Calculated properties

Formula & Space group & System & Method & Remark & Result & experimental value \\
\hline
ordered Sn0.5Ge0.5N & Ima2, #46 & - & PET-OMAD-S (machine-learned potential) & - & mean atomic volume 14 Å³/atom & - \\
InGa3N4 & P-4m2 & +2.4% biaxial strain in the (001) plane, other dimensions held & SevenNet-l3i5 (machine-learned potential) & without LO-TO splitting & highest optical phonon frequency at Γ 601 cm-1 & - \\
ordered GaP0.75As0.25 & Amm2, #38 & - & DFT (r2SCAN) & - & min. optical phonon freq. at Γ (imag. as negative) 72.81 cm-1; average high-frequency dielectric constant 9.819; mean long-wavelength refractive index 3.134 & - \\
IrNiGe2 & Pmc21, #26 & - & DFT (LDA) & - & D(E) averaged from about 0.2 eV below to about 0.2 eV above E_F 0.309 states/eV per atom & - \\
InGaAl4P6 & C222, #21 & -1.5% [010] uniaxial strain & HSE06@PBE & - & calculated lowest direct bandgap 2.329 eV & - \\
Mn3Ru3Sn2 & P4mm & - & DFT (PBE) & - & D(E) averaged from about 0.2 eV below to about 0.2 eV above E_F 0.977 states/eV per atom; spin polarization near the Fermi level 10.52 %; highest spin moment of any atom 2.730 μB & - \\
fluorite-type ScH2 & - & - & DFT (PBEsol) & - & lattice constant a 4.728 Å; density 2.951 g/cm^3; mean distance to the closest neighbouring atom 2.047 Å & a = 4.783 Å (cubic), density 2.851 g/cm³ (X-ray) \\
In3Ag5O4 & Cmmm & - & SCAN & doubtful: it includes the strain energy of another functional's geometry & formation energy from the elements -0.5 eV per atom & - \\
IrO2 & P42/mnm, #136 & biaxial ε_∥ = +1%, (110) plane & MACE-MPA-0 (machine-learned potential) & - & mean atomic volume 11 Å³/atom & unstrained IrO2 (P42/mnm): volume 10.68 Å³/atom (diffraction) \\
Ba2SrO3 & P-3m1, #164 & at 3 GPa & SevenNet-l3i5 (machine-learned potential) & - & mean atomic volume 20 Å³/atom & - \\
antiperovskite Mn3GaC & Pm-3m & no spin & AM05 & doubtful: it includes the strain energy of another functional's geometry & E − E_FM (FM-initialized reference) 117.6 meV per Mn atom & - \\
Ti5Al2C3 & R-3m & -0.5% uniaxial strain along [0001] & DFT (PBE) & - & lattice constant a 3.077 Å; unit-cell edge length c 48.33 Å; density 4.139 g/cm^3; mean distance to the closest neighbouring atom 2.259 Å; distance from carbon to the closest atom in its first coordination shell 2.075 Å; maximum first-shell bond length around carbon 2.196 Å & unstrained Ti5Al2C3 (R-3m): a = 3.064, c = 48.23 Å (powder, X-ray diffraction) \\